* K4In4Po3Te (space group Cm): DFT (PBEsol) cell volume per atom 38 A^3/atom
* MnCoPd2Ni2 (space group P2/m), -1.5% uniaxial deformation along [010]: PET-OMat-S (machine-learned potential) cell volume per atom 13 A^3/atom
* As2S2Te (space group I4/mmm): DFT (PBEsol) cell volume per atom 21 A^3/atom
* ZrFeRhGa (space group F-43m): vdW-DF3-opt1 cell volume per atom 14 A^3/atom
* C6H18AlCl3N2 (space group Pnma), +2% uniaxial deformation along [100]: PET-OMAD-S+D3(BJ) (machine-learned potential) cell volume per atom 9 A^3/atom [lab value: unstrained C6H18AlCl3N2 (Pnma): volume = 10.38 Å³/atom (203 K, diffraction)]
* La2AlInO6 (space group R-3): r2SCAN meta-GGA cell volume per atom 12 A^3/atom
* perovskite KTaO3, (110) biaxial strain, ε = -1%: HSE06 hybrid DFT cell volume per atom 13 A^3/atom [lab value: unstrained KTaO3 (Pm-3m): volume = 12.69 Å³/atom (298 K, diffraction)]
* Pb4Sn3S6Se (space group Cm): r2SCAN meta-GGA cell volume per atom 27 A^3/atom
* VWB4 (space group Pmmm): HISS+SOC cell volume per atom 8 A^3/atom
* ordered AlP0.5As0.5 (space group Pmn2_1), -1.2% uniaxial deformation along [010]: GFN1-xTB (tight binding) cell volume per atom 21 A^3/atom
* ordered NaLiMg0.5Zn0.5Te2 (space group Cm), +1.2% uniaxial deformation along [010]: PET-OMAD-S (machine-learned potential) cell volume per atom 27 A^3/atom
* Ba2CaAu (space group Pmmn), (100) biaxial strain, ε = -2.4%: r2SCAN meta-GGA cell volume per atom 44 A^3/atom